Simulation summary

PBEsol run on tetragonal KHgF (space group P4/nmm, no. 129) finished: bulk modulus B0 = 18 GPa
PET-OMAD-S (machine-learned potential) run on triclinic Mg3Hf4Zr2N3 (space group P-1, no. 2) finished: bulk modulus B0 = 101 GPa
PBEsol run on trigonal GaAl3B2As6 (space group P3m1, no. 156) finished: bulk modulus B0 = 83 GPa
PBEsol run on CaPtF (space group R-3m) finished: bulk modulus B0 = 92 GPa
LDA run on Heusler LiPd2Ge (space group Fm-3m) finished: bulk modulus B0 = 157 GPa
PET-OMAD-S (machine-learned potential) run on tetragonal ZrTi (space group P4/mmm, no. 123) finished: bulk modulus B0 = 89 GPa [observed: ZrTi (alloy, P63/mmc): bulk modulus 93.4 GPa (298 K, ultrasonic sound velocities)]
HSEsol run on rhombohedral SnZrBr6 (space group R-3, no. 148) finished: bulk modulus B0 = 17 GPa
PBEsol run on cubic RuPt3 (space group Pm-3m, no. 221) finished: bulk modulus B0 = 304 GPa
PBEsol run on trigonal Pb3Sn3S4Se2 (space group P3m1, no. 156) finished: bulk modulus B0 = 58 GPa
PBEsol run on HfTi2Zn3 (space group P-3m1) finished: bulk modulus B0 = 127 GPa
PBEsol run on InAl3P2Bi2 (space group Cmm2) finished: bulk modulus B0 = 57 GPa
r2SCAN run on Eu2Mg2SiGe (space group Pmc21) finished: bulk modulus B0 = 49 GPa
PBEsol run on tetragonal La6Zn4AlIn (space group I4/mmm, no. 139) finished: bulk modulus B0 = 53 GPa
PET-OMat-S (machine-learned potential) run on tetragonal LaRhGe (space group P4/nmm, no. 129) finished: bulk modulus B0 = 67 GPa
PET-OMAD-S (machine-learned potential) run on tetragonal BaAg3Ge (space group I4mm, no. 107) finished: bulk modulus B0 = 60 GPa
EAM (force field) run on tetragonal CoPt2Pd2 (space group I4mm, no. 107) finished: bulk modulus B0 = 249 GPa